CaMg$_7$Si$_4$ in P-43m
functional: MACE-MPA-0+D3(BJ) (machine-learned potential)
aggregate shear-wave velocity V$_S$: 3.980 km s⁻¹
Debye characteristic temperature from elastic data: 474.9 K

ordered CuAl$_{0.5}$Ga$_{0.5}$S$_2$ in I-4
functional: HSE06
computed VBM–CBM gap: 2.64 eV

hexagonal Li$_3$P, (11-20) surface, 4.2 Å film
functional: HSE06@PBE
electron affinity χ: 2.13 eV

SnBeS$_2$ in Cm, atomically thin sheet, 3 layers
functional: PBE+D3(BJ)
remark: doubtful
electron affinity χ: 4.56 eV

CaF2-type CoSi$_2$, (1 1 0) surface, 7.5 Å film
functional: PBE
work function φ: 4.77 eV
observed: CoSi2 (Fm-3m): work function = 4.4 eV

ordered ZnS$_{0.6}$Se$_{0.2}$Te$_{0.2}$ in Imm2, (0 1 0) surface, 7.9 Å film
functional: HSEsol
computed VBM–CBM gap: 2.41 eV

ordered Hf$_{0.5}$Ti$_{0.5}$O$_2$ in P-42$_1$m, (1 0 0) surface, 9.5 Å film
functional: MACE-MPA-0 (machine-learned potential)
specific surface energy: 0.79 J/m^2

AgCuIn$_2$S$_4$ in I-4, (1 0 0) surface, 5.6 Å film
functional: HSE06
electron affinity χ: 4.03 eV

Ta2F in Fmmm, S substituting for F, 1 in 12
functional: r2SCAN
near-Fermi-level density of states (DOS, window half-width ≈ 0.4 eV): 0.615 states/eV per atom

La3Sn in Pm-3m, (111) surface, 11.7 Å film
functional: PBE
specific surface energy: 0.76 J/m^2

Ni$_2$CuAl in Pmm2
functional: PET-OMat-S (machine-learned potential)
K$_0$: 161 GPa

orthorhombic Ni$_2$Si, (1 0 0) surface, 7.4 Å film
functional: revPBE
remark: doubtful: it includes the strain energy of another functional's geometry
specific surface energy: 1.84 J/m^2

PbSb$_2$Te$_4$ in R-3m, atomically thin sheet, 1 layer
functional: rev-vdW-DF2
electron affinity χ: 4.51 eV

ordered GaTe$_{0.5}$Se$_{0.5}$, atomically thin sheet
functional: SCAN
remark: doubtful
electron affinity χ: 3.61 eV

NbN in I4$_1$md
functional: r2SCAN
computed VBM–CBM gap: 0.51 eV
observed: NbN (Fm-3m): band gap = 0 eV (a metal, no gap)

Ga$_6$PAs$_5$ in P3m1, neutral arsenic vacancy ($\mathrm{V_{As}}$) (site 5 of 5), 36-atom cell
functional: r2SCAN+D3(BJ)
remark: doubtful: the moment doesn't fit the electron count, so bands are partly filled on this k-mesh
net spin magnetization integrated over the cell: 0.500 μ_B
maximum site-projected spin moment: 0.052 μ_B

wurtzite BP in P6$_3$mc
functional: PBEsol
cell volume per atom: 11.6 Å³ per atom
observed: BP (F-43m): volume = 11.77 Å³/atom (diffraction)

GeSb2Te4, neutral Sb vacancy (site 1 of 2) in a sheet, 28-atom cell, from the pure elements
functional: LAK
remark: doubtful: it includes the strain energy of another functional's geometry
formation energy E$_f$: 0.40 eV

ordered TiSi$_{0.5}$Ge$_{0.5}$ in P-6m2, germanium-site arsenic ($\mathrm{As_{Ge}}$), 25% As
functional: PBE
remark: doubtful: the average over energy may be far from the value at the Fermi level itself, and can even change the other way
near-Fermi-level density of states (DOS, window half-width ≈ 0.4 eV): 0.613 states/eV per atom

Ru$_3$CoNi$_2$Al$_6$ in P-3m1, neutral aluminum vacancy ($\mathrm{V_{Al}}$) (next to 6 Al, 3 Co, 1 Ni and 4 Ru), 36-atom cell
functional: PBEsol
avg. 1NN radial relaxation around the defect (+ outward, − inward): -0.018 angstrom
maximum atomic displacement in the host lattice: 0.089 angstrom

HfTaSe$_4$ in P2/m, atomically thin sheet, 3 layers
functional: PBE+D3(BJ)
near-Fermi-level density of states (DOS, window half-width ≈ 0.2 eV): 0.375 states/eV per atom

Al$_6$PAs$_3$Sb$_2$ in Cm, neutral arsenic vacancy ($\mathrm{V_{As}}$) (site 3 of 3), 36-atom cell, from the pure elements
functional: PET-OMat-S (machine-learned potential)
formation energy E$_f$: 3.80 eV

AgCuAl$_2$ in Imm2, (1 0 0) surface, 8.7 Å film
functional: PBE
specific surface energy: 0.95 J/m^2

Ga$_3$P$_2$As in P3m1
functional: MACE-MPA-0 (machine-learned potential)
cell volume per atom: 21.8 Å³ per atom